Simulation summary

tetragonal AlPdSc2 (space group P4/mmm, #123) by r2SCAN meta-GGA → mean atomic volume 19 Å3/atom
monoclinic MoO7P2 (space group P2_1/c, #14) by r²SCAN+U → mean atomic volume 14 Å3/atom; vs experiment: MoO7P2 (Pa-3): volume = 12.53 Å³/atom (diffraction)
CeCoFe2O6 (space group Pnn2) by r²SCAN+U → mean atomic volume 12 Å3/atom
hexagonal HfPdZn (space group P-62m, #189) by r2SCAN meta-GGA → mean atomic volume 17 Å3/atom
monoclinic Au2Ba8IrPd (space group P2/m, #10) by r2SCAN meta-GGA → mean atomic volume 46 Å3/atom
Cu2SiSe4 (space group I-42m) by r2SCAN meta-GGA → mean atomic volume 22 Å3/atom
NbPd6Cu5 (space group Cmmm) by r2SCAN meta-GGA → mean atomic volume 14 Å3/atom
triclinic Ag2Cl6CuPd (space group P1, #1) by r²SCAN+U+rVV10 → mean atomic volume 22 Å3/atom
orthorhombic CaCuIr (space group Imma, #74) by r2SCAN meta-GGA → mean atomic volume 17 Å3/atom
orthorhombic Ge2In4Sr (space group Cmmm, #65) by r2SCAN meta-GGA → mean atomic volume 26 Å3/atom
triclinic CsGeSe5Ta (space group P-1, #2) by r²SCAN+rVV10 → mean atomic volume 29 Å3/atom
orthorhombic Bi2HgSn (space group Pmmn, #59) by r²SCAN+rVV10 → mean atomic volume 29 Å3/atom
tetragonal BiSb2Sc4 (space group I-42d, #122) by r2SCAN meta-GGA → mean atomic volume 24 Å3/atom
monoclinic KO6OsPb2 (space group P2_1/c, #14) by r2SCAN meta-GGA → mean atomic volume 16 Å3/atom
trigonal Ba3Lu2O9Os (space group P-3m1, #164) by r2SCAN meta-GGA → mean atomic volume 15 Å3/atom
tetragonal Br6Na2Np (space group P4_2/mnm, #136) by r²SCAN+U → mean atomic volume 34 Å3/atom
tetragonal F2InLa2 (space group I4/mmm, #139) by r2SCAN meta-GGA → mean atomic volume 23 Å3/atom
triclinic C6H20N6O8Pt (space group P-1, #2) by r²SCAN+rVV10 → mean atomic volume 9 Å3/atom; vs experiment: volume = 9.38 Å³/atom (100 K, diffraction)
trigonal Cs2F6S (space group P-3m1, #164) by r2SCAN meta-GGA → mean atomic volume 18 Å3/atom
tetragonal CoGa3La (space group I4mm, #107) by r2SCAN meta-GGA → mean atomic volume 19 Å3/atom
orthorhombic OPoRb4 (space group Cmcm, #63) by r²SCAN+rVV10 → mean atomic volume 36 Å3/atom
monoclinic Bi2CaO5 (space group C2/c, #15) by r2SCAN meta-GGA → mean atomic volume 17 Å3/atom
tetragonal Al2Ir2Sc (space group P4/mbm, #127) by r2SCAN meta-GGA → mean atomic volume 15 Å3/atom
Li2CdIrF8 (space group Cmmm) by r2SCAN meta-GGA → mean atomic volume 12 Å3/atom